DFT results

- RbTiO(PO4) in Pna21: HSE06 cell parameter a 12.990 angstrom, b 6.524 angstrom, c-axis lattice parameter 10.548 angstrom [lab value: a = 12.963, b = 6.503, c = 10.562 Å (293 K, diffraction, on the paper's own axes)]
- Tl4Ta2S11 in P-1, on the r2SCAN+rVV10 structure: mTASK calculated minimum vertical gap between the valence and conduction bands 2.18 eV
- scheelite hafnium germanate: HSE06 cell parameter a 4.852 angstrom, c-axis lattice parameter 10.508 angstrom [lab value: a = 4.862 Å (scheelite, X-ray diffraction)]
- L12 PdCu3 in Pm-3m: r2SCAN+rVV10 volume 12.2 Å3/atom [lab value: volume 12.56 Å³/atom (diffraction)]
- BiMg2VO6 in Pnma: revPBE static εr 12.8
- B1 potassium chloride: vdW-DF3-opt2 compression modulus 20 GPa [lab value: bulk modulus 17.4 GPa (NaCl structure, 298 K, adiabatic)]
- X2 phase yttrium orthosilicate: PBE+D3 static εr 11.7 [lab value: static permittivity 9.8 (least principal value, infrared generalized ellipsometry)]
- rhombohedral cadmium chloride (CdCl2) in R-3m: r2SCAN+rVV10 formation energy per atom -1.43 eV per atom [lab value: formation enthalpy -92.149 kcal/mol (298 K)]